{"formula": "Ag₃Co₃CrO₈", "sg": "R-3m", "xc": "r²SCAN", "net magnetic moment [μB per atom]": 0.17}
{"formula": "HfZr3O8", "sg": "P4/mmm", "case": "at 5 GPa", "xc": "GGA-PBEsol", "volume [Å³ per atom]": 10.6}
{"formula": "ordered SnS₀.₆Se₁.₄", "sg": "P3m1", "case": "(0001) plane strained biaxially by +1.5%", "xc": "SevenNet-0+D3(BJ) (machine-learned potential)", "remark": "doubtful: it relaxed to a cell whose proportions differ from the given one's by over 8%", "volume [Å³ per atom]": 24.1}
{"formula": "ScRe₆Sn₆", "sg": "P6/mmm", "xc": "GGA-PBEsol", "density of states within about 0.4 eV of the Fermi level [states/eV per atom]": 0.881}
{"formula": "La₂Mn₅B₂", "sg": "R-3m", "xc": "GGA-PBE", "formation energy [eV per atom]": -0.05}
{"formula": "TaSiC₂", "sg": "P6₃mc", "xc": "GGA-PBE", "remark": "without LO-TO splitting", "highest zone-center phonon frequency [cm⁻¹]": 692}
{"formula": "Ba₂ZrPbO₆", "sg": "Fm-3m", "case": "-3% biaxial strain in (001), no Poisson relaxation", "xc": "HSE06@PBE", "theoretical smallest direct gap [eV]": 4.405}
{"formula": "beta-bismuth monoiodide", "case": "(100) plane strained biaxially by -0.5%", "xc": "optB88-vdW", "energy relative to the unstrained cell [meV/atom]": 0.225, "mean in-plane stress, positive in tension [GPa]": -0.183}
{"formula": "Na6ZnTl2", "sg": "C2/m", "xc": "PET-MAD-S 1.6 (machine-learned potential)", "remark": "doubtful; without LO-TO splitting", "highest zone-center phonon frequency [cm⁻¹]": 199}
{"formula": "Ag₂I₃", "sg": "R-3c", "xc": "PBE+SOC", "remark": "doubtful: it includes the strain energy of another functional's geometry", "formation energy [eV per atom]": -0.33}
{"formula": "Nb₈CN₇", "sg": "P-3m1", "case": "applied [1-100]–[0001] shear of +4.5%", "xc": "r²SCAN", "density of states within about 0.4 eV of the Fermi level [states/eV per atom]": 0.260}
{"formula": "HfRuN2", "sg": "P-6m2", "xc": "PET-OMat-S (machine-learned potential)", "lowest optical phonon at the zone centre (negative if imaginary) [cm⁻¹]": -480.8}
{"formula": "NbWAl₁₀", "sg": "P312", "xc": "r²SCAN", "remark": "doubtful", "density of states within about 0.4 eV of the Fermi level [states/eV per atom]": 0.265}
{"formula": "In2PAs", "sg": "P-4m2", "case": "at 4 GPa", "xc": "GGA-PBE", "volume [Å³ per atom]": 26.2}
{"formula": "YAl4N5", "sg": "R-3m", "xc": "PET-MAD-S 1.6+D3(BJ) (machine-learned potential)", "volume [Å³ per atom]": 9.4}
{"formula": "PdNiSi", "sg": "P3m1", "case": "+1% uniaxial strain parallel to [1-100]", "xc": "GGA-PBEsol", "density of states within about 0.2 eV of the Fermi level [states/eV per atom]": 0.503, "energy relative to the unstrained cell [meV/atom]": 0.424}
{"formula": "Ta₃WC₄", "sg": "R-3m", "case": "+2% uniaxial strain parallel to [0001]", "xc": "PET-MAD-S 1.6 (machine-learned potential)", "energy relative to the unstrained cell [meV/atom]": 3.405, "uniaxial stress, positive in tension [GPa]": 5.110}
{"formula": "HfTa₂Fe", "sg": "P4/mmm", "xc": "SevenNet-l3i5 (machine-learned potential)", "formation energy [eV per atom]": -0.06}
{"formula": "PtSSe", "case": "freestanding sheet, biaxially strained in plane by +2.4%", "xc": "GGA-PBEsol", "mean distance to the nearest neighbour [Å]": 2.431, "height between the outermost atoms [Å]": 2.593, "shortest distance from Se to its first shell of neighbours [Å]": 2.495, "longest distance from Se to its first shell of neighbours [Å]": 2.529}
{"formula": "Y₂Bi₂Se₃Te₃", "sg": "Cm", "case": "(100) plane strained biaxially by -3%", "xc": "vdW-DF-C09", "theoretical smallest direct gap [eV]": 1.134}
{"formula": "AlN", "sg": "P-6m2", "xc": "optB88-vdW", "remark": "without LO-TO splitting", "highest zone-center phonon frequency [cm⁻¹]": 850, "lab value": "AlN (F-43m): highest zone-centre phonon = 646 cm⁻¹ (film, infrared spectroscopic ellipsometry)"}
{"formula": "Mg2TiSiO6", "sg": "R3", "xc": "LDA", "theoretical smallest direct gap [eV]": 3.487}
{"formula": "Ag2Se", "sg": "Pn-3m", "xc": "GGA-PBEsol", "remark": "without LO-TO splitting", "highest zone-center phonon frequency [cm⁻¹]": 275}
{"formula": "Pt₃Cd₃Ga₂", "sg": "Pmm2", "xc": "GGA-PBE", "density of states within about 0.2 eV of the Fermi level [states/eV per atom]": 0.337}
{"formula": "GeSi₄C₄Sn", "sg": "Imm2", "case": "(001) plane strained biaxially by -1%", "xc": "MACE-MPA-0 (machine-learned potential)", "energy relative to the unstrained cell [meV/atom]": 1.833, "mean in-plane stress, positive in tension [GPa]": -2.279}
{"formula": "Cd2SSe", "sg": "P4/mmm", "xc": "WC", "density of states within about 0.2 eV of the Fermi level [states/eV per atom]": 0.112}
{"formula": "Na₃SI", "sg": "Pm-3m", "case": "Pm-3m starting model", "xc": "PET-OMat-S (machine-learned potential)", "formation energy [eV per atom]": -1.16}
{"formula": "ZrNiSi4", "sg": "Amm2", "case": "at 4 GPa", "xc": "GGA-PBE", "volume [Å³ per atom]": 14.2}
{"formula": "NbOs2Al", "sg": "Fm-3m", "xc": "LDA", "density of states within about 0.2 eV of the Fermi level [states/eV per atom]": 0.108}
{"formula": "MnAu₂", "sg": "I4/mmm", "case": "external pressure of 15 GPa", "xc": "GGA-PBE", "density of states within about 0.2 eV of the Fermi level [states/eV per atom]": 0.298, "mean Fermi velocity [10⁵ m/s]": 8.176, "spin polarisation near the Fermi level [%]": 0.12, "largest spin moment on one atom [μB]": 3.749, "Drude plasma energy (mean over directions) [eV]": 6.580, "Drude plasma energy (in the basal plane) [eV]": 6.713, "lab value": "MnAu2 (I4/mmm) at ambient pressure: ordered moment = 3.5 μB (for Mn)"}
{"formula": "Au₂AgIn₃Sn₆", "sg": "Cm", "xc": "MACE-MPA-0 (machine-learned potential)", "formation energy [eV per atom]": -0.04}
{"formula": "trigonal Te", "sg": "P3121", "case": "+2.4% uniaxial strain along [1-100], other dimensions held", "xc": "GGA-PBEsol", "remark": "without LO-TO splitting", "highest zone-center phonon frequency [cm⁻¹]": 127, "lab value": "unstrained Te (P3221): highest zone-centre phonon = 141 cm⁻¹ (Raman at room temperature)"}